Calculated properties

At the PET-MAD-S 1.6 (machine-learned potential) level, HfZrTiRuN4 [P2/m] (1/1 SL) shows an atomic volume of 10.7 Å³ per atom.
At the DFT-PBEsol level, Sr3Pb3N2Bi2 [P-6m2] (1/1 SL) shows an atomic volume of 26.8 Å³ per atom.
At the DFT-PBEsol level, ZrNiAuSi2 [I-4m2] shows an atomic volume of 15.0 Å³ per atom.
At the PET-OMat-S+D3(BJ) (machine-learned potential) level, Ga4TeSeS2 [P3m1] (3 + 3 superlattice) shows an atomic volume of 24.3 Å³ per atom.
At the DFT (r2SCAN) level, HfRh2As2 [P-3m1] shows an atomic volume of 17.1 Å³ per atom.
According to DFT-PBEsol, NdYGa4Sb2 [P4/mmm] (1/1 SL) (remark: doubtful: the cells may be in different spin or electronic states, so their differences needn't come from the stated change) has an atomic volume of 21.3 Å³ per atom.
According to DFT-PBEsol, A15 Mo3Ge [Pm-3n] has an atomic volume of 14.7 Å³ per atom.
According to SevenNet-0 (machine-learned potential), ordered TiTa0.5Nb0.5Bi [P2_1/m] (2/2 SL) has an atomic volume of 20.1 Å³ per atom.
According to DFT-PBEsol, zinc gallium selenide [P-42m] has an atomic volume of 23.4 Å³ per atom.
Measurements on Nb3Ge (Pm-3n) find a volume of 17.25 Å³/atom (diffraction). At the DFT-PBEsol level, A15 niobium-germanium shows an atomic volume of 16.6 Å³ per atom.
According to EAM (force field), FeCoPt2Ni2 [P-6m2] (1/1 SL) has an atomic volume of 11.8 Å³ per atom.
Experiment gives Mo3Si (Pm-3n) a volume of 14.61 Å³/atom (diffraction). According to hybrid DFT (HSE06), A15 trimolybdenum silicide [Pm-3n] has an atomic volume of 14.4 Å³ per atom.
At the MACE-MPA-0 (machine-learned potential) level, Cs3Ag2I [P4/mmm] shows an atomic volume of 47.6 Å³ per atom.
According to DFT-PBEsol, CsGdSeS [P2/m] (1 + 1 superlattice) has an atomic volume of 30.3 Å³ per atom.
According to SevenNet-0 (machine-learned potential), LaYIr2Zn [Pmmn] (2 + 2 superlattice) has an atomic volume of 21.5 Å³ per atom.
At the MACE-MPA-0 (machine-learned potential) level, MoCoIr2 [P4/mmm] shows an atomic volume of 13.7 Å³ per atom.
According to MACE-MPA-0 (machine-learned potential), Lu2NiIrAl4 [Amm2] (1 + 1 superlattice) has an atomic volume of 17.6 Å³ per atom.
According to DFT (r2SCAN), LaCuAuGe2 [I-4m2] has an atomic volume of 19.5 Å³ per atom.
According to DFT-PBEsol, SnMgSeTe [P6_3mc] has an atomic volume of 30.6 Å³ per atom.
At the HSE12 level, CoPdSi2 [P2_1/m] (1/1 SL) shows an atomic volume of 12.8 Å³ per atom.
At the DFT-PBEsol level, Cu2AgIn [Pmmn] shows an atomic volume of 15.0 Å³ per atom.
At the DFT-PBEsol level, CoNi4Ir7 [Cmmm] shows an atomic volume of 12.6 Å³ per atom.
Experiment gives Ni2B (I4/mcm) a volume of 8.82 Å³/atom (diffraction). At the MACE-MPA-0 (machine-learned potential) level, dinickel boride [I4/mcm] shows an atomic volume of 8.8 Å³ per atom.
At the DFT (LDA) level, iron dinitride [Pnnm] shows an atomic volume of 7.2 Å³ per atom.
At the hybrid DFT (HSE06) level, FeNi2W [P4/mmm] shows an atomic volume of 11.4 Å³ per atom.
According to MACE-MPA-0 (machine-learned potential), Co3Pt [I4/mmm] has an atomic volume of 12.3 Å³ per atom.
As measured, Ga (Cmcm) has a volume of 18.68 Å³/atom (257 K, diffraction). According to SOGGA, gallium [Cmcm] has an atomic volume of 17.6 Å³ per atom.
At the PET-OMAD-S (machine-learned potential) level, Hg4SrBiAs [R3m] (1/1 SL) shows an atomic volume of 26.5 Å³ per atom.
According to DFT-PBEsol, Fe3Co [Pmmn] (remark: doubtful) has an atomic volume of 10.0 Å³ per atom.
At the PBEsol+U level, Dy2VAsO8 [I-4m2] (1/1 SL) shows an atomic volume of 13.2 Å³ per atom.
According to DFT (r2SCAN), Y4PTeSe2 [P2/m] has an atomic volume of 25.1 Å³ per atom.
According to DFT (r2SCAN), BaAg2SbAs [I4mm] (3 + 3 superlattice) has an atomic volume of 25.7 Å³ per atom.